DFT results

According to r2SCAN, NbFeGe (Pnma) has a K_0 of 174 GPa.
According to r²SCAN+rVV10, LiZrNTe (P3m1) has a cell volume per atom of 18.3 Å³ per atom.
At the r²SCAN+D4 level, Zr2TeBr2 (P63/mmc) shows a K_0 of 37 GPa.
At the HSE06 level, HfB4O8 (Pnma) shows a theoretical band-gap energy of 5.84 eV.
According to r²SCAN+U, CuSc2GaO6 (C2/m) has a cell volume per atom of 10.8 Å³ per atom.
According to r2SCAN, BaGeSb2 (I-42d) has a modulus of rigidity of 11 GPa and a tensile modulus of 30 GPa.
According to HSE06, HfVF6 (Fm-3m) has a theoretical smallest direct gap of 4.01 eV.
According to r2SCAN, SrTiNb2N5 (P21/m) has a net magnetic moment μ of 0.00 Bohr magnetons per atom.
According to r²SCAN+rVV10, YAgTa2Te6 (P-1) has a cell volume per atom of 28.4 Å³ per atom.
According to derived from diffusion Monte Carlo on cohesion (with LDA's fixed nodes) and from the RPA on formation and cohesion (on r²SCAN's orbitals), AlSi4C4N (P3m1) has a cohesive energy missed by the RPA of 0.34 eV atom⁻¹.
At the r2SCAN level, SrCrTiO6 (P-1) shows a D_calc of 3.74 g cm⁻³, an energy above the lowest-energy combination of other phases of 36 meV per atom and a cohesive energy (E_coh) of 5.78 eV atom⁻¹.
According to r²SCANh, Pb3(PO4)2 (P3) (remark: the crystal is unstable) has a reaction energy for loss of solid PbO of 0.71 eV per formula unit of PbO.
According to PBEsol, Sc4MgMn (F-43m) has a K_0 of 62 GPa.
According to r²SCAN+rVV10, CsMnP (P4/nmm) has a cell volume per atom of 26.3 Å³ per atom. Experiment gives CsMnP (P4/nmm) a volume of 26.67 Å³/atom (diffraction).
According to optB86b-vdW, SiSe (R3m) has a net magnetic moment μ of 0.00 Bohr magnetons per atom.
At the r2SCAN level, NbMoSn2 (P-3m1) shows a net magnetic moment μ of 0.00 Bohr magnetons per atom.
At the constrained RPA (on r²SCAN's bands without spin) level, rhombohedral V2O3 shows a Hund's exchange J_H of the frontier d bands from constrained RPA of 0.45 eV, an energy needed to transfer an electron from one ion to another, normalized by its orbitals' broadening from hopping of 0.91, a cRPA U/W ratio of the frontier d bands of 1.34 and an on-site Coulomb repulsion U in the frontier d bands from constrained RPA of 3.6 eV.
According to r²SCAN+U, FePtInO5 (Cm) has a maximum magnetic moment on an individual atom of 3.98 μ_B, a magnetization of 0.00 T and an energy of the lowest non-ferromagnetic order relative to the ferromagnetic state of -119 meV per magnetic atom.
According to optB86b-vdW, CuGeSbS4 (R3c) has a cell volume per atom of 24.6 Å³ per atom.
At the r²SCAN+U level, Co3FeF12 (P-1) shows a D_calc of 3.30 g cm⁻³ and an energy above the lowest-energy combination of other phases of 19 meV per atom.
At the r²SCAN+rVV10 level, Mn2GeSe5 (P-1) shows a D_calc of 5.41 g cm⁻³, an energy above the lowest-energy combination of other phases of 69 meV per atom, a cohesive energy (E_coh) of 3.60 eV atom⁻¹ and a DOS at the Fermi level of 0.35 per eV per atom.
At the r2SCAN level, Sn2RuSe6 (P21/m) shows an E_f of -0.41 eV atom⁻¹.
At the r2SCAN level, zinc-blende CuCl (F-43m) shows a modulus of rigidity of 9 GPa and a tensile modulus of 27 GPa. When CuCl (F-43m) is measured, the shear modulus is 8.9 GPa and the Young's modulus is 24.8 GPa.
According to PBEsol, Ti4Mn6GeSi (P-3m1) has a modulus of rigidity of 104 GPa and a tensile modulus of 271 GPa.